First-principles data

MgBe2Te3 [Cc] by DD-r²SCANH with spin-orbit coupling → DD-r²SCANH direct–fundamental gap difference Eg,dir − Eg 0.59 eV
Cd2Sb2O7 [Imma], (110) surface by r2SCAN (remark: may be polar) → E_surf 1.5 J m-2
ordered Hg0.5Cd0.5Te [P-4m2] by r²SCANh → computed Eg^dir 0.75 eV, computed band gap with SOC 0.48 eV, theoretical density 6.73 g/cm^3, formation energy ΔEcp relative to the most competing phases 5 meV/atom
Cu2CdSiS4 [I-42m], (110) surface, slab: large by the study of adsorption in HSE06+D4 (starting from r²SCAN's structures) (remark: at this coverage) → energy change on hydrogen adsorption using the HSE06 hybrid functional with Grimme's D4 dispersion 0.58 eV
Al2BiAs [P-4m2] by r²SCAN+rVV10 → atomic volume 27 Å3/atom
HfZr2N [Cmc21], (021) surface by r²SCAN+rVV10 → E_surf 2.4 J m-2
GdMg2Ir [Cmcm] by r2SCAN (remark: the magnetic order is undecided) → largest atom-resolved magnetic moment 7.10 μB, μ0M 0.00 T, absolute value of the spin polarization at EF 0.00 %, E(lowest non-FM order) − E(FM) -3 meV per magnetic atom
Ba3BiMg8(PO4)8 [P-1] by r²SCAN0 → computed energy gap 3.5 eV
HfF4 [C2/c] by r2SCAN → atomic volume 12 Å3/atom [experiment: volume = 11.89 Å³/atom (diffraction)]
ZnAl35As36 [P-3m1], spin-paired calculation by r2SCAN → atomic volume 18 Å3/atom
Hf4C3N [R-3m], (01-18) surface by r2SCAN → E_surf 1.8 J m-2
orthorhombic LaYO3 [Pnma] by r2SCAN → atomic volume 15 Å3/atom
Ca2Pt2Ga [C2/c] by r2SCAN → formation energy -1.1 eV/atom
W2NiP3 [C2/m] by r2SCAN → formation energy -0.4 eV/atom
CuAlSnSe4 [I-4] by r²SCAN+rVV10 → theoretical density 5.07 g/cm^3, formation energy ΔEcp relative to the most competing phases 11 meV/atom, crystal binding energy relative to isolated atoms 3.76 eV/atom
PbGaO2 [R-3m] by r2SCAN → crystal elongation from the Wulff construction 1, flatness of the equilibrium crystal shape 1.48, proportion of the equilibrium particle surface occupied by the dominant facet type 100 %, ECS sphericity 0.78
Ba7MgW8O32 [P1], spin-paired calculation by B3LYP → computed energy gap 6.3 eV
Y2Zr2N3 [C2/m], (31-1) surface by r2SCAN → E_ads(F) from r2SCAN -2.849 eV
ZnBe4Te5 [I-4], (120) surface by r²SCAN+rVV10 → ionization potential (IP) 5.5 eV
Mg2Au5Al [Pbam] by r2SCAN → bulk modulus K 116 GPa
TaFeAs [Pnma], double counting: fixed, kelvin: 600 by r²SCAN+DMFT at 600 K with a fixed double counting, paramagnetic → band gap of the paramagnetic state from DMFT 0.0 eV, DMFT mass enhancement 1.30, coefficient of the T-linear electronic heat capacity per formula unit in DMFT 2.6 mJ/(mol K²), maximum single-axis long-lived local moment of the paramagnetic phase from DMFT 0.20 μB, maximum root-mean-square z component of the instantaneous local moment in DMFT 1.70 μB
C15 HfCo2 by r2SCAN → theoretical density 12.08 g/cm^3, formation energy ΔEcp relative to the most competing phases 24 meV/atom, crystal binding energy relative to isolated atoms 5.56 eV/atom, density of states at the Fermi energy 0.43 per eV per atom
ordered Hg0.6Zn0.4Te0.2S0.8 [Imm2] by r²SCAN+rVV10 → atomic volume 24 Å3/atom
Tl3F5 [Pnma] by derived from HSE06, and from the study of self-trapping (r²SCAN, with the carrier's self-interaction removed), with any spin-orbit correction → computed conduction band minimum relative to the small hole polaron level, with any spin-orbit correction to Eg 1.02 eV